Within DFT-HSE06, orthorhombic La2CuAl in Pmm2, no. 25 is found to have a calculated bandgap of 0.00 eV.
orthorhombic Nb2S5 in Fdd2, no. 43 was studied in sX-LDA, where its calculated bandgap equals 1.12 eV.
In experiments on ZnGa2GeN4 (alloy, P63mc), the band gap is 3.02 eV. Within TASK, ZnGa2GeN4 in I-42m is found to have a calculated bandgap of 2.67 eV.
Mg2HgO3 in Cmcm was studied in N12-SX, where its calculated bandgap equals 0.00 eV.
monoclinic ordered Cd0.6Zn0.4Se0.8Te0.2 in Cm, no. 8 (at 4 GPa) was studied in DFT-HSE06, where its calculated bandgap equals 1.71 eV.
trigonal AgCu2Al2 in P3m1, no. 156 was studied in DFT-HSE06, where its calculated bandgap equals 0.00 eV.
Ca2Ga3 in Immm was studied in HISS, where its calculated bandgap equals 0.00 eV.
tetragonal BaYAu2 in P4/mmm, no. 123 was studied in HSE12s+SOC, where its calculated bandgap equals 0.00 eV.
ZrIn2Al in I-4m2 was studied in r2SCAN-L, where its calculated bandgap equals 0.00 eV.
Within DFT-HSE06, trigonal YAlSi2 in P-3m1, no. 164 is found to have a calculated bandgap of 0.00 eV.
orthorhombic ZnNi2In in Pmm2, no. 25 (on the lattice of ZnPt2In) was studied in DFT-HSE06, where its calculated bandgap equals 0.00 eV.
MgSO4 in Pmn21 (on the lattice of CdSO4) was studied in r2SCANh, where its calculated bandgap equals 6.55 eV.